Crystal & Symmetry & System & measured & Functional & Remark & Highest-frequency Γ mode without LO–TO splitting [cm^-1] \\
\hline
Al5Sb3Se3 & Pmm2, No. 25 & - & - & r²SCAN & without LO-TO splitting & 412 \\
AuPb & P2_1/m, No. 11 & - & - & r²SCAN & without LO-TO splitting & 98 \\
La3PS2 & Immm & on the lattice of Y3PS2 & - & SevenNet-l3i5 (machine-learned potential) & without LO-TO splitting & 329 \\
In3BP2Sb2 & Pmm2, No. 25 & - & - & optPBE-vdW & without LO-TO splitting & 443 \\
1T-tantalum disulphide & - & - & TaS2 (2H, P63/mmc): highest zone-centre phonon = 400 cm⁻¹ (Raman spectroscopy) & vdW-DF3-opt1 & without LO-TO splitting & 369 \\
fluorite-type strontium dichloride & - & -2.4% strain along [110], no Poisson relaxation & - & rVV10 & without LO-TO splitting & 196 \\
As4Te3 & R-3m, No. 166 & at p = 1.5 GPa & - & r2SCAN+D3(BJ) & without LO-TO splitting & 231 \\
Cd2GaAl & C2/m, No. 12 & - & - & HSE & without LO-TO splitting & 190 \\
KLaSi2O6 & Fm-3m, No. 225 & - & - & GGA-PBEsol & without LO-TO splitting & 812 \\
Ta2Nb2CN & P3m1, No. 156 & biaxially strained by +2% in the (0001) plane & - & PET-MAD-S 1.6 (machine-learned potential) & without LO-TO splitting & 599 \\
HfZn3 & P4/mmm, No. 123 & - & - & LDA & without LO-TO splitting & 230 \\
Sr2Y2O5 & C2/m, No. 12 & in the Sr2Sc2O5 lattice & - & HSE & without LO-TO splitting & 705 \\
Ga3PSb2 & P3m1, No. 156 & - & - & r²SCAN & without LO-TO splitting & 355 \\
Mo4Ir3Pt & Fmm2, No. 42 & - & - & GGA-PBEsol & without LO-TO splitting & 238 \\
BaSr2NiSi2O8 & P-3m1, No. 164 & - & - & HSE & without LO-TO splitting & 1024 \\
CaAu & Cmcm, No. 63 & - & - & GGA-PBEsol & without LO-TO splitting & 193 \\
In3Al2P3As2 & Imm2, No. 44 & biaxially strained by -1% in the (001) plane & - & GGA-PBEsol & without LO-TO splitting & 415 \\
HfMo5 & P4/mmm, No. 123 & - & - & PET-MAD-S 1.6 (machine-learned potential) & without LO-TO splitting & 242 \\
Cd5MgSe3Te3 & P3m1, No. 156 & - & - & PET-MAD-S 1.6+D3(BJ) (machine-learned potential) & without LO-TO splitting & 310 \\
chalcopyrite silver gallium disulfide & I-42d, No. 122 & uniaxial strain ∥ [001]: -0.75% & unstrained AgGaS2 (I-42d): highest zone-centre phonon = 368.3 cm⁻¹ (E(TO) mode) & WC & without LO-TO splitting & 356 \\
alpha-SrSiO3 & C2/c & - & - & HSE & without LO-TO splitting & 1156 \\
sodium nitrite & Imm2, No. 44 & at p = 2.5 GPa & NaNO2 (ferroelectric, Imm2) at ambient pressure: highest zone-centre phonon = 1320 cm⁻¹ (298 K, nu1 internal mode, A1; only TO frequencies listed) & PBEsol+D3 & without LO-TO splitting & 1333 \\
BaAg2SnO4 & I222 & - & - & HSE & without LO-TO splitting & 635 \\
ZrSc2Pt3Pd3In3 & Imm2 & +2% biaxial strain in the (100) plane, other dimensions held & - & r²SCAN & without LO-TO splitting & 202 \\
Sc3Rh2Zn & P4/mmm, No. 123 & - & - & MACE-MPA-0 (machine-learned potential) & without LO-TO splitting & 221 \\
TaVSn2 & I4mm & - & - & HISS & without LO-TO splitting & 240 \\
dicopper sulfide & Pn-3m, No. 224 & - & - & HSE & without LO-TO splitting & 417 \\
Hf4AsGeN2 & P-6m2, No. 187 & - & - & MACE-MPA-0 (machine-learned potential) & without LO-TO splitting & 335 \\
1T-platinum disulphide & P-3m1, No. 164 & - & PtS2 (P-3m1): highest zone-centre phonon = 343 cm⁻¹ (film, Raman) & LDA & doubtful: it relaxed to a cell whose proportions differ from the given one's by over 8%; without LO-TO splitting & 338 \\
MnAu2Ga & Fm-3m, No. 225 & +2.4% strain along [110], no Poisson relaxation & - & r²SCAN & without LO-TO splitting & 159 \\
CdHgSeTe & P-6m2, No. 187 & - & - & rVV10 & without LO-TO splitting & 144 \\
ZnPt2Si2 & C2/m, No. 12 & - & - & HSE & without LO-TO splitting & 451 \\